Calculated properties

crystal & symmetry & system & theory & computed direct gap E$_{g}$,dir [eV] & lab value \\
\hline
wurtzite CdTe & P6$_{3}$mc, no. 186 & at 4 GPa & HSEsol & 1.816 & CdTe (P63mc): band gap = 1.47 eV (film, UV-Vis absorption) \\
monoclinic HgIn$_{2}$Se$_{2}$Te$_{2}$ & C2, no. 5 & - & evGW0@r2SCAN & 1.354 & - \\
tetragonal MgIn$_{2}$GeN$_{4}$ & I$\bar{4}$2m, no. 121 & - & hybrid DFT (HSE06) & 1.989 & - \\
rhombohedral Hg$_{3}$ZnSe$_{2}$Te$_{2}$ & R3m, no. 160 & - & PBEsol0 & 0.462 & - \\
monoclinic Ba$_{4}$AsI$_{5}$ & C2/m, no. 12 & - & hybrid DFT (HSE06) & 2.366 & - \\
α-quartz GeO2 & P3121 & -1.6% uniaxial strain along [1-100] & hybrid DFT (HSE06) & 5.516 & unstrained GeO2 (hexagonal, quartz type, P3121): band gap = 6.6 eV \\
tetragonal CsZnTlF$_{4}$ & I4mm, no. 107 & +2% [001] uniaxial strain & DFT (r2SCAN) & 4.898 & - \\
Pb3ZnS2Te2 & R3m & - & N12 & 1.116 & - \\